Calculated properties

Q: What does LDA give for AsCl2Br (space group P1) (pressurized to 2 GPa) (remark: doubtful: it relaxed to a cell whose proportions differ from the given one's by over 8%)?
A: The lowest zone-center optical phonon frequency (negative if imaginary) is 79.30 cm^-1.

Task: estimate the PBEsol result for Sc2BN3 (space group C2/m).
Answer: DOS within ~0.4 eV of E_F 0.134 states/eV per atom

Task: estimate the rMS-RPBEl result for GaAl4PAs4 (space group Imm2) (remark: doubtful).
Answer: CBM effective mass 0.34 m_0

Task: estimate the PBEsol result for Pt5Au (space group P4/mmm) (pressurized to 10 GPa).
Answer: lowest zone-center optical phonon frequency (negative if imaginary) 54.29 cm^-1

Task: estimate the DD-r2SCANH result for GaAlB2N4 (space group R3m) (at 5 GPa).
Answer: calculated min. direct gap 5.764 eV

Task: estimate the PET-OMat-S (machine-learned potential) result for Sc3CoPt2 (space group P4/mmm).
Answer: atomic volume 17.2 A^3/atom

Q: What does PET-OMAD-S (machine-learned potential) give for CsLiS (space group P-6m2)?
A: The bulk modulus K is 25 GPa.

Task: estimate the PBEsol result for LiBeP (space group P4/nmm) (uniaxially strained by +1.5% along [001], zero transverse strain).
Answer: hole eff. mass (directional harmonic avg.) 0.355 m_0, strain energy per atom 0.843 meV per atom and tension-positive uniaxial stress 1.668 GPa

Q: What does r2SCAN give for TiIrCo2 (space group P4/mmm)?
A: The phonon contribution to the basal-plane electrical resistivity at room temperature is 18.07 μΩ·cm, the c-axis electron-phonon resistivity at room temperature is 13.40 μΩ·cm, the dimensionless electron–phonon coupling λ_el-ph is 0.369 and the mean free path of electrons at room temperature is 5.807 nm.

When Cd0.5Zn0.5S0.5Se0.5 (wurtzite, P63mc) is measured, the band gap is 2.45 eV (film, 300 K, optical transmission).
Q: What does DD-RSH-CAM give for CdZnSSe (space group Cm)?
A: The calculated band gap is 2.55 eV.

Q: What does MACE-MPA-0 (machine-learned potential) give for NaLi2P (space group R3m)?
A: The lowest zone-center optical phonon frequency (negative if imaginary) is 108.5 cm^-1.

Task: estimate the SOGGA11-X result for KIrS2 (space group R3m) (remark: without LO-TO splitting).
Answer: ω_max(Γ) 349 cm^-1

Task: estimate the r2SCAN result for MgPd5 (space group P-62m) (in the RuPd5 lattice).
Answer: lowest zone-center optical phonon frequency (negative if imaginary) 98.88 cm^-1

Task: estimate the HSE06 result for MgHgS2 (space group P3m1) (+0.75% [1-100] uniaxial strain) (remark: without LO-TO splitting).
Answer: ω_max(Γ) 359 cm^-1

Task: estimate the HSE06 result for HgSe (space group P3_221) (uniaxially strained by -2.25% along [1-100], zero transverse strain).
Answer: nearest-neighbor distance averaged over all atoms 2.489 Å, shortest Se–X distance (X in the first shell) 2.489 Å and maximum first-shell Se–neighbour separation r_max 2.491 Å

Task: estimate the PBEsol result for Sr2IrGa (space group R3m).
Answer: lowest zone-center optical phonon frequency (negative if imaginary) 75.94 cm^-1, phonon contribution to the basal-plane electrical resistivity at room temperature 29.93 μΩ·cm, c-axis electron-phonon resistivity at room temperature 40.28 μΩ·cm, dimensionless electron–phonon coupling λ_el-ph 0.324 and mean free path of electrons at room temperature 8.164 nm

Q: What does r2SCAN+rVV10 give for Pb3Te4 (space group R-3m)?
A: The atomic volume is 33.9 A^3/atom.

Experimentally, unstrained KNbO3 (Amm2) has a density of 4.59 g/cm³ (298 K).
Q: What does r2SCAN give for rhombohedral perovskite KNbO3 ((11-20) in-plane biaxial strain of +2.4%)?
A: The lattice constant c is 7.152 Å, the density ρ is 4.440 g/cm3, the nearest-neighbor distance averaged over all atoms is 2.058 Å, the shortest K–X distance (X in the first shell) is 2.770 Å, the maximum first-shell K–neighbour separation r_max is 3.013 Å and the ε_zz (z normal to the (11-20) plane) is -1.312 %.

Q: What does r2SCAN give for BaCa4Cd (space group P4/mmm) ((001) in-plane biaxial strain of -3%)?
A: The lowest zone-center optical phonon frequency (negative if imaginary) is 32.74 cm^-1.

Q: What does r2SCAN give for Cs2SiCl5Br (space group I4mm) (in the Cs2GeCl5Br lattice) (remark: without LO-TO splitting)?
A: The ω_max(Γ) is 399 cm^-1.

Task: estimate the WC result for YCu3P (space group P4mm).
Answer: DOS within ~0.2 eV of E_F 0.378 states/eV per atom

Experimentally, unstrained GaSb (cubic, F-43m) has a thermal conductivity of 0.33 W/(cm K) (300 K).
Task: estimate the r2SCAN result for zinc-blende GaSb (applied [001]–[110] shear of +3.6%).
Answer: lowest zone-center optical phonon frequency (negative if imaginary) 218.3 cm^-1, directionally averaged lattice thermal conductivity κ_L at room temperature 35.25 W/m·K and isotropic average of the lattice thermal conductivity tensor at room temperature in the absence of isotopic disorder 36.14 W/m·K

Q: What does r2SCAN give for Cd2HfSnO6 (space group R3) ((0001) in-plane biaxial strain of +1.5%)?
A: The calculated band gap is 2.46 eV.

Q: What does PBEsol give for Ag5In (space group P-62m)?
A: The bulk modulus K is 110 GPa.